{"formula": "Zn2AlNO2", "sg": "Cmc21, No. 36", "xc": "DFT (PBEsol)", "volume per atom [Å3/atom]": 11.3}
{"formula": "Ta3FeNi", "sg": "Cmme", "xc": "r2SCAN meta-GGA", "volume per atom [Å3/atom]": 15.3}
{"formula": "Cs2ZnSi", "sg": "Cmcm, No. 63", "case": "(001) in-plane biaxial strain of -3%", "xc": "HSE06 hybrid DFT", "volume per atom [Å3/atom]": 37.6}
{"formula": "NbMnNi2", "sg": "I4/mmm, No. 139", "xc": "DFT (PBEsol)", "volume per atom [Å3/atom]": 12.2}
{"formula": "W8Pt", "sg": "I4/mmm, No. 139", "case": "at 8 GPa", "xc": "GAM", "volume per atom [Å3/atom]": 15.6}
{"formula": "Zr6PtSe2", "sg": "P-62m, No. 189", "xc": "DFT (PBEsol)", "volume per atom [Å3/atom]": 19.6}
{"formula": "CaCo2Sn2", "sg": "I4/mmm, No. 139", "xc": "HSE06 hybrid DFT", "volume per atom [Å3/atom]": 19.6}
{"formula": "La4Zn2Mg", "sg": "R-3m, No. 166", "xc": "HSE06 hybrid DFT", "volume per atom [Å3/atom]": 30.2}
{"formula": "MoIr", "sg": "Pnma, No. 62", "xc": "r2SCAN meta-GGA", "volume per atom [Å3/atom]": 14.8, "experiment": "MoIr (Pmma): volume = 14.64 Å³/atom (diffraction)"}
{"formula": "Cu3Ge (copper germanide)", "sg": "Pm-3m, No. 221", "case": "at 9 GPa", "xc": "PET-OMat-S (machine-learned potential)", "volume per atom [Å3/atom]": 12.0}
{"formula": "VPt2S2Se4", "sg": "P-3m1, No. 164", "case": "magnetic moments reversed on every other (10-10) plane", "xc": "r²SCAN+D3(BJ)", "volume per atom [Å3/atom]": 19.9}
{"formula": "Al6NP4As", "sg": "P3m1", "case": "at 8 GPa", "xc": "DFT (PBEsol)", "volume per atom [Å3/atom]": 17.7}
{"formula": "CoPd3Ni4", "sg": "I4/mmm, No. 139", "xc": "EAM (force field)", "volume per atom [Å3/atom]": 12.6}
{"formula": "HfZrMo4O16", "sg": "C2, No. 5", "case": "(001) in-plane biaxial strain of +1%", "xc": "r2SCAN meta-GGA", "volume per atom [Å3/atom]": 13.1}
{"formula": "MgAsF5", "sg": "Immm", "xc": "PET-MAD-S 1.6 (machine-learned potential)", "volume per atom [Å3/atom]": 13.5}
{"formula": "BNH5Br", "sg": "Cmc21, No. 36", "xc": "r²SCAN+rVV10", "volume per atom [Å3/atom]": 10.6}
{"formula": "Ca2ScPt7P3", "sg": "I-4m2", "xc": "r2SCAN meta-GGA", "volume per atom [Å3/atom]": 17.0}
{"formula": "LaPdCuZn", "sg": "R3m, No. 160", "case": "(0001) in-plane biaxial strain of -1%", "xc": "DFT (PBEsol)", "volume per atom [Å3/atom]": 19.2}
{"formula": "Zr2S", "sg": "P63/mmc, No. 194", "case": "at 10 GPa", "xc": "HSE06 hybrid DFT", "volume per atom [Å3/atom]": 18.8}
{"formula": "hexagonal Mn5Ge3", "sg": "P63/mcm, No. 193", "case": "(0001) in-plane biaxial strain of -2.4%", "xc": "CHGNet 0.3.0 (machine-learned potential)", "volume per atom [Å3/atom]": 13.3}
{"formula": "Cs2InF5", "sg": "P4/mmm", "xc": "HSE06 hybrid DFT", "volume per atom [Å3/atom]": 24.3}
{"formula": "Ti4N2O5", "sg": "I4cm, No. 108", "xc": "r²SCAN+D3(BJ)-ATM", "volume per atom [Å3/atom]": 9.7}
{"formula": "SrCuSb2", "sg": "P4/nmm", "xc": "r2SCAN meta-GGA", "volume per atom [Å3/atom]": 26.5}
{"formula": "BaMgAu", "sg": "P-62m", "case": "+1.5% uniaxial strain along [11-20]", "xc": "r2SCAN meta-GGA", "volume per atom [Å3/atom]": 29.4}